First-principles data

When CuMgInTe3 (Cm) is calculated with r2SCAN+rVV10, the B0 is 46 GPa.
When inverse perovskite Ba3SiO is calculated with r2SCAN+rVV10, the B0 is 43 GPa.
When Tl3InSb2Te2Se4 (P3m1, No. 156) is calculated with r²SCAN, the B0 is 39 GPa.
When BaO (F-43m, No. 216) is calculated with r²SCAN, the B0 is 53 GPa. Experiment gives BaO (Fm-3m) a bulk modulus of 72 GPa (powder).
We ran r2SCAN+U on Ni4CoGeO8 (F-43m, No. 216) and found that its B0 is 203 GPa.
We ran r²SCAN on Al6O3(PO4)4 (C2, No. 5) and found that its B0 is 46 GPa.
When Al2SiO5 (Cmc2_1, No. 36) is calculated with r²SCAN, the B0 is 93 GPa. In the lab, Al2SiO5 (sillimanite, Pnma) shows a bulk modulus of 170.8 GPa (298 K, adiabatic, isotropic average).
When CsAgAuTaTe4 (Ama2) is calculated with r²SCAN, the B0 is 16 GPa.
When Mo2TcSi (P42/mmc) is calculated with r²SCAN, the B0 is 275 GPa.
We ran r2SCAN+U on Be18Al3CrO24 (P-31m, No. 162) and found that its B0 is 213 GPa.
We ran r²SCAN on NaSrLaZn3O6 (P212121) and found that its B0 is 93 GPa.
We ran r²SCAN on orthorhombic CuGeO3 and found that its B0 is 49 GPa. Experiment gives it a bulk modulus of 40 GPa.